Computed values

a L11 CuNi(11-20) slab (8.6 Å thin film) was studied in RPBE (remark: doubtful), where its electron work function equals 4.00 eV.
A neutral Hf vacancy (next to 1 S, 3 Se and 2 Te) in a sheet of Hf3S2Se2Te2 (27-atom cell) was studied in DFT-r2SCAN, where its electron work function equals 5.85 eV.
Within rSCAN, an Au(111) slab (7.0 Å thin film) is found to have an electron work function of 5.30 eV. As measured, it has a work function of 5.49 eV (fcc, (111) face, 78 K, STS dz/dV).
an In2Cu(010) slab [C2/m, no. 12] (8.9 Å thin film) was studied in DFT-PBE, where its electron work function equals 3.87 eV.
A thin film exposing the (100) face of Ga3Ta (thickness ≈ 10 Å, Pd substituted for the outermost Ga) was studied in DFT-PBEsol, where its electron work function equals 4.73 eV.
Within vdW-DF-cx, the (001) surface of rock-salt ScP [Fm-3m] (5.3 Å film) is found to have an electron work function of 3.98 eV.
a Cr2TiSi6(001) slab [C222, no. 21] (12.7 Å thin film) was studied in DFT-PBE (remark: doubtful), where its electron work function equals 4.43 eV.
The (0001) surface of 4H-Ag [P63/mmc] (16.4 Å film) was studied in DFT (LDA) (remark: doubtful), where its electron work function equals 4.82 eV. Measurements on Ag (Fm-3m) find a work function of 4.26 eV (flagged relatively uncertain, photoemission).